| compound | space group | system | theory | remark | result | experiment |
|---|---|---|---|---|---|---|
| Ag1 F6 Ti1 | P-1 | - | HSE06 | - | formation energy -2.68 eV/atom | - |
| In2LuAlSe5S | P1 | - | r²SCAN | - | formation energy -1.08 eV/atom | - |
| B6 Y1 | Pm-3m | - | PBEsol | - | lowest optical phonon at the zone centre (negative if imaginary) 106.3 cm⁻¹ | - |
| Ra4SrO5 | I4/m | - | AM05 | doubtful | electron effective mass 0.51 m_e | - |
| ordered KNaSe0.5Te0.5 | P4mm | - | PBEsol | without LO-TO splitting | highest zone-center phonon 197 cm-1 | - |
| alpha-LiIO3 | - | ε_biax = +0.8% in the (0001) plane | r²SCAN | - | lowest optical phonon at the zone centre (negative if imaginary) 89.74 cm⁻¹; mean lattice thermal conductivity at 300 K 1.977 W/(m K); lattice thermal conductivity across the c axis at 300 K 1.915 W/(m K); lattice thermal conductivity along the c axis at 300 K 2.103 W/(m K); mean lattice thermal conductivity at 300 K with a single isotope of each element 1.981 W/(m K) | unstrained LiIO3 (P63): thermal conductivity = 1.27 W/(m K) (in the basal plane, 300 K), thermal conductivity = 1.27 W/(m K) (in the basal plane, 298 K), thermal conductivity = 0.65 W/(m K) (along c, 298 K) |
| ZrTiSi2 | Amm2 | - | r²SCAN | - | volume 16.3 Å³/atom | - |
| SnSe2 | C2221 | - | r2SCAN+D3(BJ) | doubtful: it relaxed to a cell whose proportions differ from the given one's by over 8% | volume 33.6 Å³/atom | SnSe2 (P-3m1): volume = 25.73 Å³/atom (diffraction) |
| Ag1 Al6 Ca1 | P4/mmm | - | r²SCAN | - | resistivity from phonons at 300 K (in the basal plane) 11.68 μΩ cm; resistivity from phonons at 300 K (along c) 23.46 μΩ cm; electron-phonon coupling constant λ 0.224; electrons' mean free path at 300 K 19.49 nm | - |
| Cs3KH4O4 | P1 | - | r²SCAN | - | lattice constant a 5.997 Å; lattice constant b 6.163 Å; lattice constant c 6.177 Å; density 3.969 g/cm³; mean distance to the nearest neighbour 1.592 Å | - |
| ordered Cs0.5Rb0.5Te | Pmc2_1 | ε_biax = -1% in the (001) plane | PBEsol | - | energy relative to the unstrained cell 0.595 meV/atom; mean in-plane stress, positive in tension -0.238 GPa | - |
| Ge1 Ir3 Pd3 Si2 | P-6 | - | r²SCAN | - | volume 14.4 Å³/atom | - |
| Ag1 In1 Y6 Zn4 | I4/mmm | - | vdW-DF2 | - | volume 25.2 Å³/atom | - |
| InGaAl2P3As | Cm | - | r²SCAN | - | lattice constant a 7.963 Å; lattice constant b 7.974 Å; lattice constant c 6.860 Å; density 3.797 g/cm³; mean distance to the nearest neighbour 2.400 Å; β of the conventional cell 125.3 ° | - |
| AgZn2AlS3O | Cm | - | r2SCAN+D4 | - | highest zone-centre vibration of the computed cell 695.3 cm⁻¹; energy of mixing from AgZn2AlS4 and AgZn2AlO4 in the I-42m structure 38.80 meV/atom | - |
| ordered In0.25Ga0.25Al0.5P0.5Sb0.5 | P2 | - | SCAN+rVV10 | - | volume 25.5 Å³/atom | - |
| ordered BaSe0.25Te0.75 | Pmmm | - | HSE06 | - | calculated band gap 2.36 eV | - |
| Cd3 Ga3 S2 Sb3 Se1 | Cm | - | mBEEF | doubtful: it includes the strain energy of another functional's geometry | energy of mixing from CdGaSbSe and CdGaSbS in the R3m structure 0.499 meV/atom | - |
| Ag1 Ba1 S2 Sc1 Se1 | Cmcm | at a pressure of 3 GPa | rev-vdW-DF2 | - | volume 22.9 Å³/atom | - |
| Mn1 Ti3 | Immm | - | r²SCAN | - | density 5.442 g/cm³; mean distance to the nearest neighbour 2.506 Å; lattice constant a 3.048 Å; lattice constant b 4.437 Å; lattice constant c 8.958 Å; mean distance from the Mn site to its 8 nearest neighbours 2.568 Å | - |
| C1 Ga1 Hf1 Sc2 | P4/mmm | - | OFR2 | - | density of states within about 0.2 eV of the Fermi level 0.377 states/eV per atom | - |
| Ag2 K1 P1 S4 | I-42m | - | r²SCAN | - | lattice constant a 6.625 Å; lattice constant c 8.236 Å; density 3.804 g/cm³; mean distance to the nearest neighbour 2.330 Å | a = 6.647, c = 8.169 Å (diffraction) |
| ordered In0.2Ga0.8Sb0.2P0.8 | Cm | - | r²SCAN | - | mean distance from Sb to its 4 nearest neighbours 2.603 Å; mean distance from P to its 4 nearest neighbours 2.425 Å | - |
| ordered Sn0.25Si0.75STe | P1 | - | LDA | - | energy of mixing from SiSTe and SnSTe in the P21/c structure 1.219 meV/atom | - |